Crystal; Space group; Method; Remark; Result; expt.
Sr₂FeAlO₆; P4/mmm, No. 123; r2SCAN meta-GGA; -; "maximum on-site magnetic moment 2.69 μ_B; magnetisation μ0M 0.40 T; Fermi-level spin polarization magnitude 50 %; min(E_non-FM) − EFM 9 meV per magnetic atom"; -
Mn₅O₈; C2/m, No. 12; r2SCAN+rVV10; -; "maximum on-site magnetic moment 3.94 μ_B; magnetisation μ0M 0.00 T; min(E_non-FM) − EFM -46 meV per magnetic atom"; ordered moment 2.4 μB (for Mn, 9 K, neutron powder diffraction)
MnFeB₂; Amm2, No. 38; r2SCAN meta-GGA; -; "maximum on-site magnetic moment 2.47 μ_B; magnetisation μ0M 1.55 T; Fermi-level spin polarization magnitude 19 %; min(E_non-FM) − EFM 43 meV per magnetic atom"; MnFeB2 (alloy, Pnma): saturation moment per atom 0.6816 μB (magnetometry)
Fe₆CoGe; P4/mmm, No. 123; r2SCAN meta-GGA; -; "maximum on-site magnetic moment 2.79 μ_B; magnetisation μ0M 2.18 T; Fermi-level spin polarization magnitude 43 %; min(E_non-FM) − EFM 74 meV per magnetic atom"; -
Ca5Sn3H; I4/mcm; r2SCAN meta-GGA; the magnetic order is undecided; "maximum on-site magnetic moment 0.07 μ_B; magnetisation μ0M 0.03 T; Fermi-level spin polarization magnitude 17 %; min(E_non-FM) − EFM 1 meV per magnetic atom"; -
Nd₃Mg₄Ge; I4/mcm, No. 140; r2SCAN meta-GGA; "4f moments left out; the magnetic order is undecided"; "maximum on-site magnetic moment 0.16 μ_B; magnetisation μ0M 0.07 T; Fermi-level spin polarization magnitude 7 %"; -
Mn₃Fe₁₃; Amm2, No. 38; r2SCAN meta-GGA; -; "maximum on-site magnetic moment 3.53 μ_B; magnetisation μ0M 2.21 T; Fermi-level spin polarization magnitude 47 %; min(E_non-FM) − EFM -9 meV per magnetic atom"; -
Fe₅Co; P4/mmm, No. 123; r2SCAN meta-GGA; -; "maximum on-site magnetic moment 2.90 μ_B; magnetisation μ0M 2.54 T; Fermi-level spin polarization magnitude 53 %; min(E_non-FM) − EFM 250 meV per magnetic atom"; -